Computed values

We ran r2SCAN+rVV10 on the Pb_In defect in InGaAl₄Sb₆ in Pm, #6 (1 of 4 replaced) (remark: doubtful) and found that its substitution energy is 1.27 eV.

We ran DFT-PBEsol on Ga substituting for Be (next to 10 Be, 1 Ni and 3 Zn) in Be6NiZn in R-3m (1 in 24) (remark: doubtful) and found that its substitution energy is 0.74 eV.

We ran DFT (LDA) on the Cd_Te⁰ defect (next to 3 Cd and 3 Pb) in Pb₃CdTe₄ in R3̄m, #166 (32-site supercell) and found that its theoretical widest gap near the Fermi level is 0.388 eV and its theoretical gap between filled and empty levels is 0.000 eV.

When the (010) surface of InAlN2 in Pna21 (10.0 Å film) is calculated with DFT-HSE06, the surface energy is 1.88 J/m².

When Ta₄AlC₃ MAX phase is calculated with PBEsol+SOC, the density of states within about 0.4 eV of the Fermi level is 0.300 states/eV per atom.

We ran r2SCAN-L on Be₃Nb in R3̄m, #166 and found that its density of states within about 0.4 eV of the Fermi level is 0.306 states/eV per atom.

When ordered Hg₀.₇₅Zn₀.₂₅Te in R3m, #160 is calculated with DFT-r2SCAN, the lattice constant a is 4.565 Å and the lattice constant c is 44.87 Å.

We ran HSE12s on a (001)-oriented Na₂Cu₂ZrS₄ surface in C2/m, #12 (13.0 Å thick) and found that its electron affinity is 2.36 eV.

We ran DFT-HSE06 on the (11-20) surface of La2FeSnO6 in R-3 (8.7 Å film) (remark: not the ground state; doubtful: the cell's symmetry or starting geometry may have kept it from a lower structure) and found that its work function is 4.67 eV.

When a (112̄0)-oriented 15R-ZnS surface in R3m, #160 (7.6 Å thick) is calculated with DFT-PBEsol, the theoretical smallest direct gap is 2.621 eV. When bulk ZnS (cubic, F-43m) is measured, the band gap is 3.68 eV (298 K).

When Ru₂CuAl₃ in P4/mmm, #123 is calculated with DFT-PBEsol, the lowest optical phonon at the zone centre (negative if imaginary) is 118.1 cm⁻¹.

When a (100)-oriented YCu₂Ga₂ surface in P4/nmm, #129 (6.1 Å thick) is calculated with DFT-r2SCAN, the density of states within about 0.2 eV of the Fermi level is 0.627 states/eV per atom.

We ran HLE16 on the (11-20) surface of RbGeSbBr6 in P312 (3.6 Å film) and found that its electron affinity is 4.97 eV.

When the V_Cu⁰ defect (next to 3 Sb) in ordered CaCuAs₀.₅Sb₀.₅ in P6̄m2, #187 (24-site supercell) is calculated with DFT-r2SCAN (remark: doubtful: the average over energy may be far from the value at the Fermi level itself, and can even change the other way), the density of states within about 0.4 eV of the Fermi level is 0.125 states/eV per atom.

We ran DFT-HSE06 on the I_Te defect (site 2 of 2) in La₆GeTe₃S₂ in C2/m, #12 (1 of 9 replaced) and found that its substitution energy is 0.90 eV.

We ran DFT (LDA) on Mn2FeAl3 in P4/mmm and found that its density of states within about 0.2 eV of the Fermi level is 0.739 states/eV per atom, its spin polarisation near the Fermi level is -36.21 % and its largest spin moment on one atom is 2.222 μB.

We ran DFT-r2SCAN on a neutral In interstitial in In3Al5N6P2 in P3m1 (64-atom cell) and found that its largest shift of a host atom is 0.881 Å.

When a (100)-oriented CaPtAl surface in P4/nmm, #129 (8.4 Å thick) is calculated with DFT-HSE06 (remark: doubtful: it includes the strain energy of another functional's geometry), the surface energy is 1.03 J/m².

We ran r2SCAN+rVV10+SOC on the (10-10) surface of Ru4Pt in P63/mmc (4.7 Å film) and found that its density of states within about 0.2 eV of the Fermi level is 1.234 states/eV per atom.

When a (101̄0)-oriented ZnTe surface in P6₃mc, #186 (11.1 Å thick) is calculated with DFT-PBEsol, the ionization potential is 5.11 eV. In experiments on ZnTe (cubic), the ionisation energy is 5.76 eV (298 K, photoelectric threshold).

When the (010) surface of Cu2V2O7 in Fdd2 (15.2 Å film) is calculated with DFT-HSE06 (remark: not the ground state), the mean distance to the nearest neighbour is 1.719 Å, the distance between the film's outermost nuclei is 14.54 Å and the shortest distance between two atoms is 1.636 Å.

We ran rVV10 on Zr2SeS3 in Pm and found that its volume is 23.9 Å³ per atom.

We ran OFR2 on a (110)-oriented Ga₂GeSe surface in I4̄2d, #122 (10.1 Å thick) and found that its ionization potential is 4.84 eV.

We ran r2SCAN+rVV10 on the Va_Te⁰ defect (site 2 of 3) in ordered WVS₂.₅Te₁.₅ in P3m1, #156 (36-site supercell) and found that its density of states within about 0.4 eV of the Fermi level is 0.291 states/eV per atom, its spin polarisation near the Fermi level is 9.36 %, its net spin moment of the cell is 6.022 μB and its largest spin moment on one atom is 1.216 μB.

We ran DFT-PBEsol on the Ag_Ir defect in IrNiCu₂Al₄ in Cmm2, #35 (1 of 4 replaced) and found that its substitution energy is 2.50 eV.

We ran DFT-HSE06 on the Va_V⁰ defect in Hf₂Ti₂VN₅ in R3̄m, #166 (40-site supercell) and found that its density of states within about 0.4 eV of the Fermi level is 0.303 states/eV per atom.

We ran DFT-PBEsol on a (110)-oriented V₃W₃N₄ surface in P4mm, #99 (6.1 Å thick) and found that its density of states within about 0.2 eV of the Fermi level is 0.690 states/eV per atom.

We ran DFT-r2SCAN on a (100)-oriented Ca₄BiTe₂I surface in I4/mmm, #139 (9.5 Å thick) and found that its electron affinity is 2.55 eV.

When Bi6MoO12 in R-3 is calculated with DFT-HSE06, the theoretical widest gap near the Fermi level is 2.873 eV and the theoretical gap between filled and empty levels is 2.873 eV.

We ran DFT-HSE06 on the V_Mn⁰ defect in MnBr₂ in P6₃mc, #186 (24-site supercell) and found that its theoretical widest gap near the Fermi level is 2.790 eV, its theoretical gap between filled and empty levels is 0.000 eV, its net spin moment of the cell is 33 μB and its largest spin moment on one atom is 4.566 μB. Experiment gives MnBr2 (P-3m1) a band gap of 4.4 eV (film, 1 layer, 1.7 K, scanning tunnelling spectroscopy).

When the (100) surface of Y4CS3 in I4/mmm (13.4 Å film) is calculated with DFT-r2SCAN, the mean distance to the nearest neighbour is 2.566 Å, the distance between the film's outermost nuclei is 11.26 Å and the shortest distance between two atoms is 2.366 Å.

When a (112̄0)-oriented Mo₃RuCo₂Si₃ surface in P3m1, #156 (5.9 Å thick) is calculated with r2SCAN+rVV10, the density of states within about 0.2 eV of the Fermi level is 0.659 states/eV per atom.